DFT results

* Sr12Pd7 in P-6, #174: r²SCAN volume 32 Å^3/atom
* strontium yttrium oxide (SrY2O4) in Cmcm, #63: r2SCAN+U volume 15 Å^3/atom [measured: SrY2O4 (Pnma): volume 14.58 Å³/atom (diffraction)]
* ZnMnS2 in P-4m2, #115: r²SCAN volume 20 Å^3/atom
* RbCu4Se3 in P4/mmm, #123: r²SCAN volume 20 Å^3/atom
* SrPbBr4 in P-1, #2: r2SCAN+rVV10 volume 33 Å^3/atom
* CsZnSb2 in P4/nmm, #129: r2SCAN+rVV10 volume 34 Å^3/atom
* Sr2Mg17 in R-3m, #166: r²SCAN volume 26 Å^3/atom [measured: Sr2Mg17 (P63/mmc): volume 26.19 Å³/atom (diffraction)]
* LiYPtGe in F-43m: GGA-PBE volume 17 Å^3/atom
* Ni2MnTeO6 in R3, #146: r2SCAN+U volume 11 Å^3/atom
* Zn3NiO4 in Cm, #8: r2SCAN+U volume 12 Å^3/atom
* ErCuS2 in P3m1: rev-vdW-DF2 volume 20 Å^3/atom [measured: ErCuS2 (Pnma): volume 20.58 Å³/atom (diffraction)]
* CsIr2P2 in I4/mmm, #139: GGA-PBEsol volume 22 Å^3/atom
* Lu2Mn2Se5 in C2/m: r2SCAN+rVV10 volume 26 Å^3/atom
* TlBaBiSnTe5 in P3m1, #156: r2SCAN+rVV10 volume 35 Å^3/atom
* sodium antimony disulfide (NaSbS2) in Pc, #7: rev-vdW-DF2 volume 24 Å^3/atom [measured: NaSbS2 (P-1): volume 23.95 Å³/atom (diffraction)]
* ReMn6Ir6 in Immm, #71: r²SCAN volume 14 Å^3/atom
* UPuBr6 in P-6: r2SCAN+rVV10 volume 30 Å^3/atom
* Mg3Fe2H14 in P-4, #81, no spin: r²SCAN volume 8 Å^3/atom
* Ti3PbBi2 in P-6m2, #187: r²SCAN volume 23 Å^3/atom
* Cs2CuMnF6 in I4/mmm, #139: r2SCAN+U volume 16 Å^3/atom
* K3OsN3 in C2/m, #12: r2SCAN+rVV10 volume 19 Å^3/atom
* wurtzite LiF in P63mc: r²SCAN volume 10 Å^3/atom [measured: LiF (Fm-3m): volume 8.17 Å³/atom (diffraction)]
* cobalt(II) iodide (CoI2) in I-43m, #217: r2SCAN+U volume 50 Å^3/atom
* Ba3TiS5 in I4/mcm, #140: r2SCAN+rVV10 volume 27 Å^3/atom [measured: volume 27.40 Å³/atom (diffraction)]